compound	space group	system	functional	remark	result	observed
AuSb₃	P4/mmm	-	rSCAN	doubtful: it includes the strain energy of another functional's geometry	ΔE_f 0.10 eV atom⁻¹	-
PdFeZn₂	P4/mmm	-	rVV10	-	net magnetic moment μ 0.54 μB/atom	-
CrSb₂	Pnn2	uniaxial ε_[010] = -3.6%, ε_⊥ = 0	GGA-PBE	-	DOS near E_F (about ±0.4 eV) 0.287 states/eV per atom; largest single-site spin moment (m_max) 2.997 μB	unstrained CrSb2 (marcasite, Pnnm): ordered moment 1.94 μB (for Cr, neutron diffraction)
ordered W₀.₅Mo₀.₅O₂	P6̄m2	ε_[11̄00] = -1%, uniaxial	PET-MAD-S 1.6+D3(BJ) (machine-learned potential)	-	volume per atom 11.5 Å³/atom	-